Simulation summary

* TiWC (space group P3m1): DFT-PBEsol frequency of the lowest Γ-point optical mode (negative values denote imaginary frequencies) 185.7 cm⁻¹
* Ti₆CN₅ (space group P2/m), under uniaxial strain of -1.5% in the [010] direction: DFT (r2SCAN) longest N bond length in the first coordination shell 2.158 Å, average transverse strain 0.353 %
* Sr₂TiSnO₆ (space group I4/m), +1.6% strain along the [001] axis, no transverse cell relaxation: DFT-PBEsol mean distance to the closest neighbouring atom 2.103 Å, minimum first-shell distance around Sn 2.056 Å, longest Sn bond length in the first coordination shell 2.088 Å
* ordered Hf₀.₂Ti₀.₈N (space group I4/m), under uniaxial strain of +2% in the [001] direction: DFT (r2SCAN) cell volume per atom 10.1 Å^3/atom
* Co2NiSn2S2 (space group C2/m), +2% uniaxial strain along [001]: DFT-PBE cell volume per atom 16.3 Å^3/atom
* InGa₂Sb₃ (space group P3m1), under 1.5 GPa pressure: DFT-PBEsol unit cell dimension a 4.373 Å, cell length c 10.76 Å, density 5.775 g/cm3, mean distance to the closest neighbouring atom 2.649 Å
* KAg₂AsO₄ (space group I4̄2m): hybrid DFT (HSE06) theoretical Eg 1.71 eV
* PtNi (space group R3̄m): DFT (LDA) mean density of states in a window of roughly ±0.2 eV centred on EF 1.582 states/eV per atom, average band velocity magnitude at EF 3.237 10⁵ m/s, spin polarization near the Fermi level -58.42 %, largest local spin magnetic moment μ_spin 0.748 μ_B [measured: Ni0.5Pt0.5 (alloy, Fm-3m): ordered moment 0.28 μB (for Ni, magnetic diffuse neutron scattering)]